Simulation summary

With DFT-PBEsol, we obtain for tetragonal ordered MgSe0.4Te0.6 (I-4m2) (uniaxial strain ε = +0.8% along [001]) a lowest Γ-point phonon frequency excluding acoustic modes (imaginary reported as negative) of 37.55 cm⁻¹, a one-third of the trace of the high-frequency dielectric tensor of 5.359, a direction-averaged n(0) of 2.315 and a refractive index difference ne − no of 0.006.
With DFT-PBEsol, we obtain for tetragonal Mg3GeTe4 (I-42m) a lowest Γ-point phonon frequency excluding acoustic modes (imaginary reported as negative) of 39.03 cm⁻¹, a one-third of the trace of the high-frequency dielectric tensor of 7.352 and a direction-averaged n(0) of 2.711.
With DFT (LDA), we obtain for rhombohedral Sc2SbTe (R-3m) a calculated energy band gap of 0.0 eV.
With DFT-PBEsol, we obtain for tetragonal Ti4Al3 (I4/mmm) a compression modulus of 113 GPa.
Calculations on rhombohedral SrMgSe2 (R-3m) (ε_biax = +0.5% in the (0001) plane) with DFT-r2SCAN yield a calculated smallest direct gap of 2.949 eV.
With PET-OMat-S (machine-learned potential), we obtain for Au2GeSSe2 (Cmc21) (remark: doubtful: it relaxed to a cell whose proportions differ from the given one's by over 8%) a modulus of rigidity (Hill average) of 4.74 GPa, a VRH-averaged elastic modulus E of 11.47 GPa, a νH of 0.209, a speed of sound (longitudinal, polycrystalline) of 1.482 km s⁻¹, a S-wave velocity of the polycrystalline material of 0.899 km s⁻¹ and a Debye temperature from elastic wave velocities of 94.18 K.
With DFT-r2SCAN, we obtain for triclinic Sc4AlIn3O12 (P-1) a calculated energy band gap of 4.1 eV.
With DFT-r2SCAN, we obtain for rhombohedral ordered In0.75Al0.25P (R3m) a lowest Γ-point phonon frequency excluding acoustic modes (imaginary reported as negative) of 47.30 cm⁻¹, a mean κ_lat (T = 300 K) of 31.26 W/mK, a lattice thermal conductivity perpendicular to the c axis at 300 K of 35.41 W/mK and an average κL at 300 K (isotopically pure) of 31.41 W/mK.
Calculations on AgFeS2 (I-4) with DFT-r2SCAN yield a lowest Γ-point phonon frequency excluding acoustic modes (imaginary reported as negative) of 40.42 cm⁻¹.
With r²SCAN+SOC, we obtain for TaGe2 (P4/nmm) a cell volume per atom of 17 Å^3/atom. Experiment gives TaGe2 (P6222) a volume of 15.79 Å³/atom (diffraction).
Calculations on NaCl-type magnesium selenide with QSGW yield a calculated smallest direct gap of 4.596 eV. In the lab, MgSe (zinc blende, F-43m) shows a band gap of 4.05 eV (300 K).
Calculations on wolframite-type nickel molybdate (P2/c) (ε_biax = +1% in the (010) plane) with DFT-r2SCAN (remark: not the ground state) yield a maximum site-projected spin moment of 1.654 μ_B, a strain energy of 1.871 meV per atom and an average in-plane stress (σxx + σyy)/2 (tensile > 0) of 2.823 GPa. In experiments on unstrained NiMoO4 (C2/m), the ordered moment is 1.62 μB (for Ni, 1.5 K, neutron powder diffraction).
Calculations on trigonal TeS2 (tellurium disulfide) (P-3m1) (ε_biax = -1.5% in the (0001) plane) with r²SCAN+D3(BJ) yield a strain energy of 4.380 meV per atom and an average in-plane stress (σxx + σyy)/2 (tensile > 0) of -1.939 GPa.
Calculations on WZ gallium(III) arsenide with GFN1-xTB (tight binding) yield an energy relative to zinc blende of 4.25 meV per atom.
With HSE12s, we obtain for hexagonal Y3PtAl3Sn2 (P-62m) (at the lattice parameters of Y3CoAl3Sn2) an average DOS within approximately ±0.2 eV of the Fermi level of 0.400 states/eV per atom.
With DFT (LDA), we obtain for cubic Be3HgTe4 (P-43m) (ε_biax = +3% in the (110) plane) a lowest Γ-point phonon frequency excluding acoustic modes (imaginary reported as negative) of 52.75 cm⁻¹.
With N12, we obtain for rhombohedral Sb4Al4NAs7 (R3m) an enthalpy of formation of 0.1 eV per atom.
Calculations on trigonal In4NSb3 (P3m1) with r²SCAN+SOC yield an average DOS within approximately ±0.2 eV of the Fermi level of 0.151 states/eV per atom.
With optB88-vdW, we obtain for AgAuGe2Se2S4 (Cm) an enthalpy of formation of -0.2 eV per atom.
Calculations on tetragonal Y4ZnGe3 (P4/mmm) with rev-vdW-DF2 yield an average DOS within approximately ±0.2 eV of the Fermi level of 0.766 states/eV per atom.
With DFT-r2SCAN, we obtain for MgSiSb2 (Cm) a density of 4.057 g/cm^3, a nearest-neighbor distance averaged over all atoms of 2.617 angstrom, a unit cell dimension a of 14.44 angstrom, a unit cell dimension b of 4.326 angstrom, a c-axis lattice parameter of 7.841 angstrom and a cell angle beta (conventional cell) of 98.42 degrees.
Calculations on orthorhombic K3H2F (Immm) (under an applied pressure of 1.5 GPa) with DFT-HSE06 yield a calculated energy band gap of 5.0 eV.
With PET-MAD-S 1.6 (machine-learned potential), we obtain for orthorhombic BaAgAl2Si (Imm2) a lowest Γ-point phonon frequency excluding acoustic modes (imaginary reported as negative) of 57.53 cm⁻¹.
With PET-OMAD-S (machine-learned potential), we obtain for rutile germanium oxide (ε_biax = -1% in the (110) plane) a cell volume per atom of 9 Å^3/atom. In experiments on unstrained GeO2 (P42/mnm), the volume is 9.26 Å³/atom (diffraction).